First-principles data

infinite-layer FeCaO2 in No. 123 by DFT-PBEsol -> volume 11 Å³ per atom [experiment: volume = 12.69 Å³/atom (diffraction)]
cubic SiO2 in No. 198, -2.4% uniaxial strain along [110] by BKS (force field) -> volume 14 Å³ per atom [experiment: unstrained SiO2 (P213): volume = 15.29 Å³/atom (diffraction)]
Co5Pd2 in C2/m, +1.5% biaxial strain in the (100) plane by MACE-MPA-0 (machine-learned potential) -> volume 13 Å³ per atom
hexagonal SbVAs2F2 in No. 187 by PBE+D3(BJ) -> volume 17 Å³ per atom
orthorhombic Cu3Ag2Au in No. 42 by MACE-MPA-0 (machine-learned potential) -> volume 16 Å³ per atom
trigonal W2Nb in No. 164 by MACE-MPA-0 (machine-learned potential) -> volume 17 Å³ per atom
rhombohedral Mg2GeSiO6 in No. 146 by DFT-r2SCAN -> volume 9 Å³ per atom
olivine MnLiPO4 by DFT-PBEsol (remark: not the ground state) -> volume 11 Å³ per atom [experiment: volume = 10.81 Å³/atom (diffraction)]